Calculated properties

orthorhombic MnBAsO (space group Pmc2_1) / GGA-PBEsol / largest spin moment on one atom: 3.447 μB
BaSr2O3 (space group C2/m) / HSE06 hybrid DFT / density: 5.413 g/cm³ / mean distance to the nearest neighbour: 2.595 Å / lattice constant a: 6.469 Å / lattice constant b: 11.21 Å / lattice constant c: 6.470 Å / β of the conventional cell: 109.5 °
monoclinic Ta5Cu (space group C2/m) / GGA-PBEsol / density of states within about 0.2 eV of the Fermi level: 0.836 states/eV per atom
orthorhombic carbon dioxide (space group Pnma), 2 GPa / DD-RSH-CAM / calculated smallest direct gap: 12.31 eV
monoclinic MgSc2Se2S2 (space group C2) / MACE-MPA-0+D3(BJ) (machine-learned potential) / bulk modulus: 33 GPa
monoclinic GaAlBP3 (space group Cm) / MS0 / volume: 17.1 Å³ per atom
monoclinic WAlO4 (space group P2_1/c) / PET-MAD-S 1.6 (machine-learned potential) / volume: 10.1 Å³ per atom [lab value: WAlO4 (C2/m): volume 9.78 Å³/atom (diffraction)]
orthorhombic NiAuIn (space group Imma), ε = +1.6% along [010], all other strain components zero / r2SCAN meta-GGA / density of states within about 0.2 eV of the Fermi level: 0.421 states/eV per atom / energy relative to the unstrained cell: 1.687 meV/atom / uniaxial stress, positive in tension: 2.069 GPa